α-cristobalite SiO2 (P41212), (100) surface, 10.2 Å film | DFT (PBE) | computed E$_{g}$^dir 2.314 eV [expt.: bulk SiO2 (P42/mnm): optical gap = 8.75 eV (single crystal, 290 K, optical absorption threshold)]
(010)-oriented BaS$_{2}$ surface (C2/c, #15), slab thickness = 9.6 Å | rVV10 | computed E$_{g}$^dir 1.723 eV